DFT results

formula, space group, experiment, method, remark, result
ZnTe, P63mc, ZnTe (F-43m): volume 28.08 Å³/atom (diffraction), Stillinger-Weber (force field), -, volume 28 Å³/atom
ordered Ga0.5Al0.5Sb, P2/m, -, PET-OMat-S (machine-learned potential), -, volume 31 Å³/atom
Ga3Al2N5, I-4m2, -, PBEsol, -, mean electron effective mass 0.23 m_e
In3PAs2, Imm2, "In3PAs2 (alloy, F-43m): band gap 0.7 eV (0 K, transmission edge and photoluminescence)", PBEsol+D3(BJ), doubtful: the gap is so narrow that the bands may be crossed or inverted, theoretical smallest direct gap 0.098 eV